First-principles data

Crystal, Space group, System, experimental value, Method, Result
Ni6Al5Ge, Cmmm, -, -, PET-OMat-S (machine-learned potential), frequency of the lowest Γ-point optical mode (negative values denote imaginary frequencies) 86.02 cm-1
Cd2Sn2ZnSe5, R3m, at 3 GPa, -, LDA, mean density of states in a window of roughly ±0.2 eV centred on EF 0.103 states/eV per atom
double perovskite Ba2FeMoO6, Fm-3m, -, a = 8.069 Å (synchrotron diffraction), r2SCAN, "density ρ 6.607 g/cc; mean nearest-neighbor separation 2.147 Å; a 8.068 Å; ⟨dNN⟩ (Ba site, 12-fold coordination) 2.853 Å"
NiPtBi3, P21/m, +0.75% uniaxial strain along [001], -, LDA, mean density of states in a window of roughly ±0.2 eV centred on EF 0.502 states/eV per atom